Ti4MoAl4 [I4/mmm]; r2SCAN meta-GGA; volume: 16.0 Å³/atom
La5Bi3Br [P63/mcm]; DFT (PBE); volume: 32.0 Å³/atom [measured: volume = 31.03 Å³/atom (diffraction)]
K35PtF39 [P4/m]; r²SCAN+rVV10; volume: 19.2 Å³/atom
KLiPbCl6 [R3]; r²SCAN+rVV10; volume: 27.1 Å³/atom
Hf2GeO6 [C2/c]; r2SCAN meta-GGA; volume: 10.5 Å³/atom
BaYCuCoO5 [P4mm]; r²SCAN+rVV10; volume: 12.4 Å³/atom
GdI3 [R-3]; r²SCAN+rVV10; volume: 43.0 Å³/atom
Ca2Hf3Ta2O13 [P1]; r2SCAN meta-GGA; volume: 11.5 Å³/atom
CaGdI5 [P1]; r2SCAN meta-GGA; volume: 58.1 Å³/atom
LiAg2BiNiO5 [Cmcm]; r²SCAN+U; volume: 13.5 Å³/atom
calcite LuBO3 [R-3c]; DFT (PBEsol); volume: 11.2 Å³/atom [measured: volume = 11.31 Å³/atom (diffraction)]
ordered Mg0.5Cd0.5Pd [P4/mmm]; r2SCAN meta-GGA; volume: 16.3 Å³/atom